DFT results

1. CaSiO3 (Pm-3m), at the lattice parameters of PbSiO3: r2SCAN Poisson's ratio (Hill average) 0.184, longitudinal speed of sound in a polycrystal 8.880 km/s, transverse speed of sound in a polycrystal 5.523 km/s, elastic Debye temperature 834.9 K [measured: unstrained CaSiO3 (wollastonite, P-1): longitudinal speed of sound 7.48 km/s, transverse speed of sound 4.26 km/s, Debye temperature 594 K (from elastic constants)]
2. RuMoV2 (Fm-3m), at 1.5 GPa: MACE-MPA-0 (machine-learned potential) (remark: without LO-TO splitting) highest zone-center phonon 255 cm-1
3. TiTaB2 (R-3m), on the lattice of TiTaC2: PBE density of states within about 0.2 eV of the Fermi level 0.320 states/eV per atom, mean Fermi velocity 7.292 10⁵ m/s, Drude plasma energy (mean over directions) 6.619 eV, Drude plasma energy (in the basal plane) 6.606 eV, Drude plasma energy (along c) 6.645 eV, resistivity times mean free path, ρλ (mean over directions) 8.506 10⁻¹⁶ Ω m²
4. ordered Si0.125Ge0.875 (Pmm2), under +0.75% shear between [100] and [010]: Tersoff (force field) (remark: without LO-TO splitting) highest zone-center phonon 424 cm-1
5. willemite-II Si3N4 (I-43d), at 15 GPa: PBE volume 9 Å³/atom [measured: Si3N4 (P63/m) at ambient pressure: volume 10.40 Å³/atom (295 K, diffraction)]
6. K2MnF6 (Fm-3m), on the lattice of Rb2MnF6: PBEsol largest spin moment on one atom 2.701 μB
7. Zn2STe (P3m1), -2.25% biaxial strain in the (11-20) plane: LDA (remark: without LO-TO splitting) highest zone-center phonon 328 cm-1
8. CrPdO2 (C2/m), +3% [010] uniaxial strain: PET-OMat-S (machine-learned potential) (remark: doubtful: it relaxed to a cell whose proportions differ from the given one's by over 8%) energy relative to the unstrained cell 5.740 meV/atom, uniaxial stress, positive in tension 5.141 GPa
9. Hg8SeS4Te3 (Cmm2): PET-OMat-S (machine-learned potential) (remark: without LO-TO splitting) highest zone-center phonon 226 cm-1
10. HfSn2GeO8 (Pmmm), +1.6% biaxial strain in the (100) plane, other dimensions held: MACE-MPA-0 (machine-learned potential) energy relative to the unstrained cell 7.057 meV/atom, mean in-plane stress, positive in tension 5.643 GPa
11. ordered Mo0.5W0.5B4 (C2/m): PBEsol shortest distance from B to its first shell of neighbours 1.778 Å, longest distance from B to its first shell of neighbours 1.936 Å
12. SnGe2O6 (C2): HSE06@PBE calculated smallest direct gap 4.552 eV